DFT (PBE) gives a nanosheet of Mo3Se5S (strained +1.5% along both in-plane axes) an energy relative to the unstrained cell of 5.437 meV/atom and a mean in-plane stress, positive in tension of 1.955 N/m.
DFT (PBEsol) gives trimagnesium diantimonide (Mg3Sb2) (No. 164) a volume of 26.2 Å³ per atom. In the lab, it shows a volume of 26.18 Å³/atom (diffraction).
DFT (PBEsol) gives Zr2GeSiO8 (No. 82) (remark: without LO-TO splitting) a highest zone-center phonon of 841 cm⁻¹.
rVV10 predicts that Hf6ZrC7 (R-3m) has a density of states within about 0.4 eV of the Fermi level of 0.151 states/eV per atom.
PET-OMat-S (machine-learned potential) gives GaAl2Sb2As (No. 156) a volume of 28.2 Å³ per atom.
DFT (PBE) predicts that CdZnAl4O8 (F-43m) has a formation energy of -2.52 eV per atom.
DFT (r2SCAN) predicts that Co6ZrGe3Si3 (No. 187) (under 1.5 GPa) has a change in volume of -0.739 %.
DFT (PBEsol) gives Fe5Co3 (No. 35) (under 12 GPa) a magnetic moment of 2.01 μB per atom.
revPBE predicts that hexagonal close-packed nickel has a magnetic moment of 0.66 μB per atom. When Ni (fcc, Fm-3m) is measured, the saturation moment per atom is 0.6 μB.
DFT (LDA) gives wurtzite indium monoantimonide ((11-20) biaxial strain, ε = +3%) a lowest optical phonon at the zone centre (negative if imaginary) of 33.36 cm⁻¹.
DFT (PBE) gives Ni2Pt3PdFe2 (No. 47) a density of states within about 0.2 eV of the Fermi level of 0.843 states/eV per atom, a spin polarisation near the Fermi level of -54.36 % and a largest spin moment on one atom of 3.169 μB.
GW (G0W0 from PBE) predicts that MgCdSSe (No. 156) has a calculated band gap of 2.54 eV.
hybrid DFT (HSE06) predicts that TaTi2HfO8 (No. 6) (keeping the HfTi2VO8 lattice) has a largest spin moment on one atom of 0.361 μB.
RPBE+D3+SOC predicts that a nanosheet of gallium monoselenide (GaSe) has an ionization energy of 5.72 eV.
AM05 predicts that cubic lead hafnium oxide (remark: doubtful) has a hole mass (harmonic mean over directions) of 0.468 m_e.
DFT (r2SCAN) predicts that Pb3Ni2O8 (No. 5) has a largest spin moment on one atom of 1.630 μB.
PET-OMAD-S (machine-learned potential) predicts that WTeReSe9 (No. 156) (remark: without LO-TO splitting) has a highest zone-center phonon of 292 cm⁻¹.
DFT (r2SCAN) predicts that GaInN2 (No. 115) has a lowest optical phonon at the zone centre (negative if imaginary) of 147.5 cm⁻¹.
hybrid DFT (HSE06) predicts that Hf2S3Te (No. 46) has a calculated smallest direct gap of 0.477 eV.
revPBE gives VNbN2 (No. 44) a density of states within about 0.2 eV of the Fermi level of 0.149 states/eV per atom.
DFT (PBEsol) predicts that ReSnO5 (No. 38) has a largest spin moment on one atom of 0.324 μB.
DFT (r2SCAN) predicts that NaK2Cl3 (No. 164) ((0001) biaxial strain, ε = -0.75%) has a calculated smallest direct gap of 5.893 eV.
rigid-ion Morse (force field) predicts that BaSr2Ti3O9 (P-3m1) (+1% biaxial strain in the (0001) plane) has an energy relative to the unstrained cell of 2.837 meV/atom and a mean in-plane stress, positive in tension of 3.623 GPa.
HSE06@PBE gives BiAgO2 (No. 12) a calculated band gap of 2.23 eV.